First-principles data

When SrBi₂O₆ in P-31m is calculated with hybrid DFT (HSE06), the calculated widest gap near the Fermi level is 2.760 eV and the calculated gap between filled and empty levels is 2.760 eV. In experiments on it, the optical gap is 2.0 eV (diffuse reflectance).
We ran DFT (PBEsol) on a neutral V_Au center in BaAu₂O₂ in I4₁/amd (30 atoms/cell) and found that its calculated widest gap near the Fermi level is 1.871 eV and its calculated gap between filled and empty levels is 0.000 eV.
We ran DFT (PBEsol) on a neutral V_S center (site 1 of 2) in Zn₅S₂SeTe₂ in Cm (30 atoms/cell) and found that its calculated widest gap near the Fermi level is 1.405 eV and its calculated gap between filled and empty levels is 1.405 eV.
We ran hybrid DFT (HSE06) on a C_Sn center in Si₄Ge₃Sn in C2 (site fraction 1/6) and found that its calculated widest gap near the Fermi level is 0.791 eV and its calculated gap between filled and empty levels is 0.791 eV.
We ran DFT (PBEsol) on a neutral Vac_Cd center in a sheet of VCdI₄ (36 atoms/cell) and found that its calculated widest gap near the Fermi level is 0.546 eV and its calculated gap between filled and empty levels is 0.000 eV.
We ran hybrid DFT (HSE06) on a Hg_Cu center in NaCuZrS₃ in Cmcm (site fraction 1/6) and found that its calculated widest gap near the Fermi level is 1.452 eV and its calculated gap between filled and empty levels is 0.000 eV. In experiments on undoped NaCuZrS3 (Cmcm), the band gap is 1.4 eV (powder, diffuse reflectance).
We ran DFT (r2SCAN) on BaLa2RuO6 in R-3 and found that its calculated widest gap near the Fermi level is 1.218 eV and its calculated gap between filled and empty levels is 0.707 eV.
When a P_O center (site 3 of 4) in hexagonal YGaO₃ in P6₃cm (site fraction 1/18) is calculated with evGW0@r2SCAN, the calculated widest gap near the Fermi level is 2.190 eV and the calculated gap between filled and empty levels is 2.190 eV.
We ran B1WC on Cu₃TaSe₂Te₂ in Cmm2 and found that its calculated widest gap near the Fermi level is 2.031 eV and its calculated gap between filled and empty levels is 2.031 eV.
When Pd substituting for S in GaS in R-3m (1 in 14) is calculated with r2SCAN+rVV10, the calculated widest gap near the Fermi level is 1.492 eV and the calculated gap between filled and empty levels is 1.492 eV. As measured, GaS (3-layer polytype, R-3m) has a band gap of 2.55 eV (film, room-temperature photoluminescence).
We ran DFT (r2SCAN) on P substituting for N in MgHN in Ama2 (1 in 16) and found that its calculated widest gap near the Fermi level is 2.856 eV and its calculated gap between filled and empty levels is 2.856 eV.
When a Se_O center in scheelite-type LuVO₄ in I4₁/a (6.25% Se substitution) is calculated with DFT (PBEsol), the calculated widest gap near the Fermi level is 1.070 eV and the calculated gap between filled and empty levels is 1.070 eV. As measured, undoped LuVO4 (I41/amd) has a band gap of 3.87 eV (luminescence excitation spectra).
When an Al_Ga center (site 2 of 3) in In₂Ga₅Sb₇ in I-4m2 (site fraction 1/10) is calculated with r2SCAN+D3(BJ), the calculated widest gap near the Fermi level is 0.240 eV and the calculated gap between filled and empty levels is 0.240 eV.
When Sr substituting for Ca in CaCu2O4 in I41/a (1 in 4) is calculated with TASK, the calculated widest gap near the Fermi level is 1.003 eV and the calculated gap between filled and empty levels is 1.003 eV.
When In₄P₂AsSb in Amm2 is calculated with HISS, the calculated widest gap near the Fermi level is 0.826 eV and the calculated gap between filled and empty levels is 0.826 eV.
When rock-salt SrPo is calculated with M06-2X, the calculated widest gap near the Fermi level is 4.537 eV and the calculated gap between filled and empty levels is 4.537 eV.
We ran TPSSh on a neutral V_Pb center (next to 2 S and 2 Se) in PbCd₃S₃Se in Cm (32 atoms/cell) (remark: doubtful) and found that its calculated widest gap near the Fermi level is 0.528 eV, its net spin moment of the cell is 0.500 μB and its largest spin moment on one atom is 0.049 μB.
When Ba₃ZnN₂O in P4/mmm is calculated with evGW0@r2SCAN, the calculated widest gap near the Fermi level is 0.810 eV and the calculated gap between filled and empty levels is 0.810 eV.
When Y₂Sc₃AlN₆ in C2 is calculated with hybrid DFT (HSE06), the calculated widest gap near the Fermi level is 1.367 eV and the calculated gap between filled and empty levels is 1.367 eV.
When InGa₂As₃ in P-4m2 is calculated with DD-r2SCANH, the calculated widest gap near the Fermi level is 0.805 eV and the calculated gap between filled and empty levels is 0.805 eV.
When a Si_N center in NaTaN₂ in I-42d (site fraction 1/16) is calculated with DD-RSH-CAM (remark: doubtful), the calculated widest gap near the Fermi level is 1.699 eV.
We ran mBJ on B₅As₃Sb₂ in C2 and found that its calculated widest gap near the Fermi level is 1.471 eV and its calculated gap between filled and empty levels is 1.471 eV.
We ran revPBE0 on RbHg2F5 in Immm and found that its calculated widest gap near the Fermi level is 4.100 eV and its calculated gap between filled and empty levels is 4.100 eV.
When a Pb_Bi center in Cs₂InBiI₆ in R-3 (site fraction 1/4) is calculated with DFT (LDA), the calculated widest gap near the Fermi level is 0.506 eV and the calculated gap between filled and empty levels is 0.000 eV.
We ran hybrid DFT (HSE06) on a neutral Hᵢ center in CaH₁₂O₆Cl₂ in P321 (42 atoms/cell) (remark: doubtful: the cell's symmetry or starting geometry may have kept it from a lower structure) and found that its calculated widest gap near the Fermi level is 6.085 eV, its calculated gap between filled and empty levels is 0.000 eV, its net spin moment of the cell is 0.250 μB and its largest spin moment on one atom is 0.006 μB.
When ZnGeO₃ in Pnma is calculated with PBEsol+D3(BJ), the calculated widest gap near the Fermi level is 2.049 eV and the calculated gap between filled and empty levels is 2.049 eV.
When a Pb_Sn center in a sheet of SnPt₂Se₆ (site fraction 1/4) is calculated with HSE12s, the calculated widest gap near the Fermi level is 1.684 eV and the calculated gap between filled and empty levels is 1.684 eV.
We ran hybrid DFT (HSE06) on Al₂O₃ in Pm and found that its calculated widest gap near the Fermi level is 6.294 eV and its calculated gap between filled and empty levels is 6.294 eV. As measured, Al2O3 (phase not stated) has a band gap of 8.7 eV (approximate value).
When Zn₂SnSiN₄ in I-4 is calculated with DFT (r2SCAN), the calculated widest gap near the Fermi level is 1.838 eV and the calculated gap between filled and empty levels is 1.838 eV.
We ran hybrid DFT (HSE06) on a Si_Al center (site 2 of 3) in InAlN₂ in Cm (site fraction 1/8) and found that its calculated widest gap near the Fermi level is 2.093 eV and its calculated gap between filled and empty levels is 0.000 eV. As measured, Al0.5In0.5N (alloy, wurtzite, P63mc) has an optical gap of 2.56 eV (film, sputtered on sapphire, degenerate n-type 10^20-10^21 cm-3, Burstein-Moss shifted).
When a neutral V_Cu center in BaSrCu₂S₂F₂ in P4mm (32 atoms/cell) is calculated with DFT (PBEsol), the calculated widest gap near the Fermi level is 1.764 eV and the calculated gap between filled and empty levels is 0.000 eV.
When a neutral V_Fr center in FrLuO₂ in P6₃/mmc (32 atoms/cell) is calculated with DD-r2SCANH (remark: doubtful: the cell's symmetry or starting geometry may have kept it from a lower structure), the calculated widest gap near the Fermi level is 4.287 eV, the calculated gap between filled and empty levels is 0.000 eV, the net spin moment of the cell is 0.500 μB and the largest spin moment on one atom is 0.040 μB.